{"formula": "InTe", "sg": "Fm-3m", "case": "Cl substituting for Te, 1 in 16", "xc": "PBE", "lattice parameter a [Å]": 6.298, "average distance from the impurity site to the 6 nearest atoms [Å]": 3.179, "per-atom volume change ΔV/V0 [%]": 0.509}
{"formula": "tetragonal hafnium oxide", "case": "(100) facet, 3.5 Å film", "xc": "r2SCAN", "surface energy per unit area [J m⁻²]": 1.1}
{"formula": "2H-silicon carbide", "measured": "band gap = 3.2 eV (2H)", "xc": "HSE06", "calculated maximum bandgap in the neighbourhood of the Fermi energy [eV]": 3.200, "calculated occupied-unoccupied gap [eV]": 3.200}
{"formula": "AlGa2P3", "sg": "P3m1", "case": "neutral vacant Ga site (site 3 of 4), 48-atom cell, from the pure elements", "xc": "SevenNet-l3i5+D3(BJ) (machine-learned potential)", "defect formation energy [eV]": 3.1}
{"formula": "Cd2SSe", "sg": "P3m1", "case": "(11-20) facet, 6.4 Å film", "xc": "PBE+D3(BJ)", "surface energy per unit area [J m⁻²]": 0.5}
{"formula": "α-cristobalite silica", "case": "(001) facet, 8.9 Å film", "measured": "SiO2 (amorphous): electron affinity = 0.9 eV (298 K)", "xc": "HSE06", "CBM depth below vacuum [eV]": 4.1}
{"formula": "VHf2S6", "sg": "C2/m", "case": "sheet, 1 layer", "xc": "PBE+D3(BJ)", "average nearest-neighbor distance [Å]": 2.458, "geometric thickness (center to center of the outermost atoms) [Å]": 2.999, "lattice parameter a [Å]": 3.497, "lattice constant b [Å]": 18.16}
{"formula": "AgInCuSn", "sg": "Pmn21", "case": "(100) surface, 4.1 Å film", "xc": "r²SCAN+rVV10", "work function φ [eV]": 4.3}
{"formula": "B6C3SeS2", "case": "sheet", "xc": "PBE", "remark": "doubtful", "ionization potential (IP) [eV]": 4.8}
{"formula": "WZ aluminum arsenide", "case": "(10-10) facet, 3.5 Å film", "xc": "PBE+D3(BJ)", "remark": "doubtful: it includes the strain energy of another functional's geometry", "surface energy per unit area [J m⁻²]": 0.7}
{"formula": "CaAl2Si2-type BaCd2As2", "sg": "P-3m1", "case": "(10-11) surface, 3.5 Å film", "measured": "bulk BaCd2As2 (P-3m1): band gap = 0.73 eV (powder, photoluminescence)", "xc": "HSE06", "calculated VBM–CBM gap [eV]": 1.6}
{"formula": "2H-molybdenum ditelluride", "sg": "P63/mmc", "case": "sheet, 3 layers", "measured": "MoTe2 (P63/mmc): electron affinity = 4.14 eV (film, 5.6 nm, UPS valence edge combined with the Tauc gap)", "xc": "r²SCAN+rVV10", "CBM depth below vacuum [eV]": 4.0}
{"formula": "tetragonal tungsten trioxide", "sg": "P4/nmm", "case": "neutral vacant O site (next to 1 W), 32-atom cell", "xc": "PBEsol", "remark": "doubtful", "total spin moment per cell [Bohr magnetons]": 0.440, "highest spin moment of any atom [Bohr magnetons]": 0.123}
{"formula": "HfLi8O6", "sg": "R-3", "case": "N at the O position, 8.33% N", "xc": "PBEsol", "lattice parameter a [Å]": 5.466, "c-axis lattice parameter [Å]": 15.42, "average distance from the impurity site to the 7 nearest atoms [Å]": 2.105, "per-atom volume change ΔV/V0 [%]": 1.436}
{"formula": "SnGeO4", "sg": "P-421m", "case": "(001) facet, 12.2 Å film", "xc": "rigid-ion Morse (force field)", "surface energy per unit area [J m⁻²]": 2.8}
{"formula": "zinc silicate", "sg": "I-42d", "case": "Au at the Zn position, 1 in 8", "xc": "PBE", "total spin moment per cell [Bohr magnetons]": 1, "highest spin moment of any atom [Bohr magnetons]": 0.453}
{"formula": "rutile tin dioxide", "sg": "P42/mnm", "case": "(100) facet, 11.9 Å film", "measured": "bulk SnO2 (rutile, P42/mnm): band gap = 3.8 eV (powder, UV-vis-NIR diffuse reflectance)", "xc": "HSE06@PBE", "calculated VBM–CBM gap [eV]": 2.9}
{"formula": "epsilon-gallium selenide", "case": "sheet, 1 layer", "measured": "GaSe (P-6m2): ionisation energy = 5.4 eV (ultraviolet photoemission in ultrahigh vacuum)", "xc": "PBE+D3(BJ)", "ionization potential (IP) [eV]": 5.8}
{"formula": "WNbSi4", "sg": "P21/m", "case": "(010) facet, 9.1 Å film", "xc": "PBEsol", "average nearest-neighbor distance [Å]": 2.565, "film thickness t from the outermost nuclear positions [Å]": 6.995, "shortest interatomic distance d_min [Å]": 2.498}
{"formula": "MoNbSe3Te", "sg": "P3m1", "case": "neutral vacant Se site (site 2 of 3), 24-atom cell", "xc": "r²SCAN+D3(BJ)", "DOS within ~0.4 eV of EF [states/eV per atom]": 0.253}
{"formula": "C15 HfFe2", "sg": "Fd-3m", "xc": "PBEsol", "DOS within ~0.4 eV of EF [states/eV per atom]": 0.823, "electron spin polarization in an energy window around EF [%]": -8.14, "highest spin moment of any atom [Bohr magnetons]": 1.872}
{"formula": "Al2GaP3", "sg": "Imm2", "case": "(010) facet, 17.4 Å film", "xc": "HSE06@PBE", "calculated smallest direct gap [eV]": 2.428}
{"formula": "RuMoRbAs2", "sg": "I-4m2", "case": "(100) facet, 3.9 Å film", "xc": "PBE", "average nearest-neighbor distance [Å]": 2.681, "film thickness t from the outermost nuclear positions [Å]": 3.920, "shortest interatomic distance d_min [Å]": 2.438}
{"formula": "Al3Ga2InN6", "sg": "Cm", "xc": "PBEsol", "lattice parameter a [Å]": 11.78, "lattice constant b [Å]": 3.196, "c-axis lattice parameter [Å]": 7.611}
{"formula": "HfWS4", "sg": "P-6m2", "xc": "PBE+D3(BJ)", "remark": "doubtful", "DOS within ~0.4 eV of EF [states/eV per atom]": 0.155}
{"formula": "corundum-type indium oxide", "sg": "R-3c", "case": "(0001) facet, 7.4 Å film", "measured": "In2O3 (Ia-3): ionisation energy = 8.15 eV", "xc": "PBE+D3(BJ)", "ionization potential (IP) [eV]": 6.7}
{"formula": "MoWS3Te", "sg": "P3m1", "case": "neutral vacant S site (site 1 of 3), 24-atom cell, from the pure elements", "xc": "LDA", "remark": "doubtful: it includes the strain energy of another functional's geometry", "defect formation energy [eV]": 4.1}
{"formula": "CuAu-type BiLi", "case": "Ag at the Bi position, 1 in 16", "xc": "r2SCAN", "remark": "doubtful", "substitution energy [eV]": 0.4}
{"formula": "Al2AsBi", "sg": "P3m1", "case": "(11-20) facet, 12.8 Å film", "xc": "PBE", "calculated VBM–CBM gap [eV]": 0.6}
{"formula": "HfTeSe", "sg": "P3m1", "xc": "PBE+D3(BJ)", "ρ_calc [g/cm^3]": 8.052, "average nearest-neighbor distance [Å]": 2.732, "average bond length from Se to its 3 closest atoms [Å]": 2.659, "average bond length from Te to its 3 closest atoms [Å]": 2.880}
{"formula": "6H-cadmium iodide", "sg": "P-3m1", "case": "sheet, 3 layers", "xc": "HSE06+D3(BJ)", "ionization potential (IP) [eV]": 6.9}
{"formula": "sodium cuprate(III)", "sg": "C2/m", "case": "Li at the Na position, 1 in 12", "xc": "PBE", "substitution energy [eV]": -0.2}